Calculated properties

Formula; Symmetry; Case; Method; Remark; Result; lab value
ordered In0.75Al0.25N; No. 156; -; GFN1-xTB (tight binding); -; bulk modulus 80 GPa; -
NaCuSe; P4/nmm; +2.4% uniaxial strain along [110]; PBEsol+D3(BJ); -; calculated smallest direct gap 0.196 eV; -
HfWSi; F-43m; -; DFT-PBE; -; volume 20 Å³ per atom; -
HfSiC2; P3m1; -; PET-OMat-S (machine-learned potential); -; volume 13 Å³ per atom; -
hexagonal close-packed ruthenium metal; -; +1.5% equibiaxial strain in (0001); EAM (force field); without LO-TO splitting; highest zone-center phonon frequency 339 cm⁻¹; -
TaVO5; No. 25; -; DFT-PBE; -; volume 13 Å³ per atom; TaVO5 (Pnma): volume 16.19 Å³/atom (diffraction)
HfZr2Nb2N5; No. 160; at the lattice parameters of HfTi2Nb2N5; DFT (LDA); -; density of states within about 0.2 eV of the Fermi level 0.323 states/eV per atom; -
ordered In0.75Ga0.25Se; No. 156; -; PET-OMAD-S+D3(BJ) (machine-learned potential); -; bulk modulus 36 GPa; -
Zn3SeTe2; No. 156; -; MACE-MPA-0 (machine-learned potential); -; "elastic constant C44 18.54 GPa; Poisson's ratio (Hill average) 0.304; longitudinal speed of sound in a polycrystal 3.777 km/s; transverse speed of sound in a polycrystal 2.003 km/s; elastic Debye temperature 220.0 K"; -
Ba2SrTi3O9; No. 8; +0.75% equibiaxial strain in (001); rigid-ion Morse (force field); doubtful; volume 13 Å³ per atom; -
CoNiAl2; Imm2; -; DFT-PBE; -; volume 12 Å³ per atom; -
LaPb2TaO6; No. 38; -; r2SCAN+rVV10; -; volume 17 Å³ per atom; -
ordered InAs0.25Sb0.75; No. 160; -; DFT-PBE; -; formation energy -0.2 eV per atom; -
HfTiTaNbN4; P2/m; -; DFT-PBEsol; -; "lattice constant a 5.330 Å; lattice constant b 3.086 Å; lattice constant c 5.384 Å; density 11.06 g/cm³; mean distance to the nearest neighbour 2.174 Å; β of the conventional cell 109.4 °"; -
L10 PtPd; No. 123; -0.75% equibiaxial strain in (001); DFT-PBE; -; "lattice constant a 2.772 Å; lattice constant c 3.986 Å; density 16.34 g/cm³; mean distance to the nearest neighbour 2.772 Å; shortest distance from Pt to its first shell of neighbours 2.772 Å; longest distance from Pt to its first shell of neighbours 2.795 Å"; -
BiSbSe3; No. 12; -; PET-OMat-S+D3(BJ) (machine-learned potential); -; "shear modulus (Hill average) 19.70 GPa; Young's modulus (Hill average) 50.39 GPa"; -
PbNb2O6 (lead metaniobate); No. 146; +1% equibiaxial strain in (0001); DFT-PBEsol; doubtful; mean electron effective mass 5.65 electron masses; -
Ni2InBi; No. 99; under 16 GPa pressure; DFT-PBEsol; -; "density of states within about 0.2 eV of the Fermi level 0.376 states/eV per atom; mean Fermi velocity 5.830 10⁵ m/s"; -
MgIn2Te4 (magnesium indium telluride); No. 82; -; DFT-PBEsol; -; "density 5.255 g/cm³; mean distance to the nearest neighbour 2.805 Å; lattice constant a 6.229 Å; lattice constant c 12.45 Å; mean distance from the Mg site to its 4 nearest neighbours 2.806 Å"; MgIn2Te4 (β-Cu2HgI4 type, I-42m): density 5.39 g/cm³
ScInSi2O7; C2; -; MACE-MPA-0 (machine-learned potential); -; "shear modulus (Hill average) 64.73 GPa; Young's modulus (Hill average) 169.8 GPa"; -
β-silicon nitride; -; -2.4% equibiaxial strain in (10-10); DFT-r2SCAN; -; calculated band gap 5.1 eV; unstrained Si3N4 (amorphous): band gap 5.0 eV (stoichiometric)
SnSi3; R-3m; -; DFT-r2SCAN; without LO-TO splitting; highest zone-center phonon frequency 500 cm⁻¹; -
Ba2TiSnO6; No. 25; +1% equibiaxial strain in (010); DFT-HSE06; -; calculated smallest direct gap 4.012 eV; -
Pt5RuGe2Si; No. 6; +1% equibiaxial strain in (100); DFT-PBE; -; "longest distance from Si to its first shell of neighbours 2.562 Å; strain normal to the (100) plane -1.550 %"; -